First-principles data

DFT (PBEsol) gives tetragonal Ti3Cu4 (space group I4/mmm) (under biaxial strain of -2% in the (001) plane) a magnetic moment of 0.05 μB/atom. PET-OMat-S+D3(BJ) (machine-learned potential) predicts that trigonal Sn2PtS3Se3 (space group P3m1) (under uniaxial strain of -2.4% in the [0001] direction) has a volume of 21.6 Å³/atom. SevenNet-0 (machine-learned potential) predicts that rhombohedral Pt3In2Te2 (space group R-3m) has a volume of 22.7 Å³/atom. AM05 gives Ca3N2 (space group P-3m1) (+2.4% biaxial strain in the (10-10) plane) a lowest optical phonon at the zone centre (negative if imaginary) of 105.8 cm⁻¹. Stillinger-Weber (force field) gives trigonal ZnS (space group P3m1) (under biaxial strain of -1% in the (10-10) plane) an energy relative to the unstrained cell of 1.291 meV/atom and a mean in-plane stress, positive in tension of -1.103 GPa. BEEF-vdW predicts that α′-Ag3In (space group Pm-3m) (under uniaxial strain of +0.5% in the [111] direction) (remark: doubtful: the k-mesh, or the interpolation on it, may be too coarse) has an energy relative to the unstrained cell of -0.002 meV/atom and a uniaxial stress, positive in tension of 0.111 GPa. PET-OMAD-S (machine-learned potential) gives rhombohedral RbHS (space group R3m) a volume of 25.7 Å³/atom. r2SCAN meta-GGA gives rhombohedral CaMgTe2 (space group R-3m) a lowest optical phonon at the zone centre (negative if imaginary) of 80.20 cm⁻¹, a mean lattice thermal conductivity at 300 K of 3.191 W/(m K), a lattice thermal conductivity across the c axis at 300 K of 2.921 W/(m K), a lattice thermal conductivity along the c axis at 300 K of 3.731 W/(m K) and a mean lattice thermal conductivity at 300 K with a single isotope of each element of 3.248 W/(m K). r2SCAN meta-GGA predicts that orthorhombic MoB2 (space group Pmmn) has an electron-phonon coupling constant λ of 0.239 and an electrons' mean free path at 300 K of 16.20 nm. r2SCAN meta-GGA predicts that tetragonal NaLaYAg (space group P4mm) (remark: doubtful) has a resistivity at 300 K of 223.1 μΩ cm. DFT (PBEsol) gives monoclinic Sc4SbTe4 (space group C2/m) (under uniaxial strain of -2% in the [001] direction) a density of states within about 0.2 eV of the Fermi level of 0.320 states/eV per atom, an energy relative to the unstrained cell of 2.093 meV/atom and a uniaxial stress, positive in tension of -1.278 GPa. PET-OMat-S (machine-learned potential) gives La2AsTe (space group P4/mmm) a bulk modulus of 61 GPa. vdW-DF2 predicts that trigonal BaMoAsO6 (space group P312) has a density of states within about 0.2 eV of the Fermi level of 0.219 states/eV per atom and a largest spin moment on one atom of 0.000 μB. vdW-DF3-opt2 predicts that orthorhombic ordered GaP0.25As0.25Sb0.5 (space group Pmm2) (under uniaxial strain of +1.5% in the [010] direction) (remark: without LO-TO splitting) has a highest zone-center phonon of 310 cm-1. r2SCAN meta-GGA predicts that wurtzite CdS (space group P6_3mc) (under uniaxial strain of +2% in the [11-20] direction) has a volume of 25.6 Å³/atom. Measurements on unstrained CdS (P63mc) find a volume of 25.12 Å³/atom (diffraction). r²SCAN+SOC gives Ti2GaN MAX phase a volume of 12.9 Å³/atom.